DFT results

Compound & Symmetry & Case & Functional & Remark & Result & experiment \\
\hline
cubic CuPdPtV & F$\bar{4}$3m & - & RPA@PBEsol & doubtful: it includes the strain energy of another functional's geometry & ΔH$_f$ -0.26 eV per atom & - \\
rhombohedral ordered Mg$_{0.25}$Hg$_{0.75}$S & R3m & -1% [1$\bar{1}$00] uniaxial strain & TM & - & E$_{strain}$ 0.248 meV/atom; uniaxial stress (tension positive) -0.309 GPa & - \\
hexagonal CoHf$_6$Se$_2$ & P$\bar{6}$2m & - & GGA-PBEsol & - & ΔH$_f$ -0.67 eV per atom & - \\
monoclinic In$_4$Se$_3$S$_2$ & C2/m & - & GGA-PBEsol & - & volume per atom 24.1 A^3/atom & - \\
rhombohedral CrLaH$_6$ & R$\bar{3}$m & - & DD-r2SCANH & not the ground state & maximum local spin moment 2.210 Bohr magnetons & - \\
gamma-Ti$_3$O$_5$ & - & applied [010]–[100] shear of +4.5% & GGA-PBEsol & doubtful: the average over energy may be far from the value at the Fermi level itself, and can even change the other way & density of states N(E) averaged over approximately E$_F$ ± 0.4 eV 0.695 states/eV per atom & - \\
PbCd3Se2S2 & P1 & P1 order with 68% unlike pairs & GGA-PBEsol & - & ΔH$_f$ -0.51 eV per atom & - \\
orthorhombic InAgTe$_2$ & Pmc2$_1$ & - & GGA-PBEsol & - & energy relative to the Pna21 ordering 2.968 meV/atom & - \\
tetragonal InPd$_2$Zn & P4/mmm & - & GGA-PBEsol & - & bulk elastic modulus 152 GPa & - \\
CuNiPt2 & P-1 & - & HSE & - & density of states N(E) averaged over approximately E$_F$ ± 0.2 eV 0.301 states/eV per atom; spin polarisation of the electronic states near the Fermi level -17.94 %; maximum local spin moment 1.401 Bohr magnetons & - \\
MgSc2Ir & P4/mmm & +0.5% biaxial strain in the (110) plane & HSE12s & - & density of states N(E) averaged over approximately E$_F$ ± 0.2 eV 0.346 states/eV per atom; Fermi-surface average of v$_F$ 6.860 10⁵ m/s & - \\
monoclinic ordered CuGa$_{0.5}$Al$_{0.5}$SSe & C2 & - & LDA+U & - & conduction-band effective mass 0.14 m_e & - \\
rhombohedral Al$_4$C$_3$ & R$\bar{3}$m & applied [0001]–[11$\bar{2}$0] shear of +3.38% & SevenNet-l3i5+D3(BJ) (machine-learned potential) & - & E$_{strain}$ 4.125 meV/atom; tangential stress 3.426 GPa & - \\
trigonal ordered Cd$_{0.5}$Zn$_{0.5}$Se & P3m1 & -3.6% biaxial strain parallel to (0001) & PBEsol+D3(BJ) & - & E$_{strain}$ 21.40 meV/atom; average in-plane normal stress (+ tensile, − compressive) -3.947 GPa & - \\
C6H2Br2N2O & P212121 & at 1 GPa & r2SCAN+D3(BJ) & - & conduction-band effective mass 3.54 m_e & - \\
orthorhombic PtPdIr$_2$Ca$_4$N$_4$ & Fmmm & - & v2-sregTM & - & theoretical band gap E$_g$ 0.00 eV & - \\
tetragonal Pb$_2$Y & I4$_1$/amd & - & GGA-PBEsol & - & volume per atom 30.2 A^3/atom & Pb2Y (Cmcm): volume 27.77 Å³/atom (diffraction) \\
trigonal Al$_2$CrNb$_3$C$_2$ & P3m1 & - & HSE & - & density of states N(E) averaged over approximately E$_F$ ± 0.2 eV 0.301 states/eV per atom & - \\
triclinic HfSn$_2$Ge$_3$Se$_{12}$ & P1 & - & TPSSh & - & theoretical band gap E$_g$ 1.93 eV & - \\
monoclinic InTeCl & C2/m & at the lattice parameters of RhTeCl & r2SCAN+rVV10 & - & theoretical band gap E$_g$ 0.00 eV & - \\
rhombohedral GaBAs$_2$ & R3m & - & vdW-DF-C09 & - & volume per atom 18.5 A^3/atom & - \\
tetragonal Ag$_3$Ni$_{12}$Mn & P4/mmm & - & HSE12s & - & theoretical band gap E$_g$ 0.00 eV & - \\
trigonal ordered Sr$_{0.25}$Ba$_{0.75}$Au & P3m1 & - & PET-OMAD-S (machine-learned potential) & - & bulk elastic modulus 23 GPa & - \\
tetragonal Bi$_2$Ba$_5$OTe & P4/mmm & - & r²SCAN & - & bulk elastic modulus 33 GPa & - \\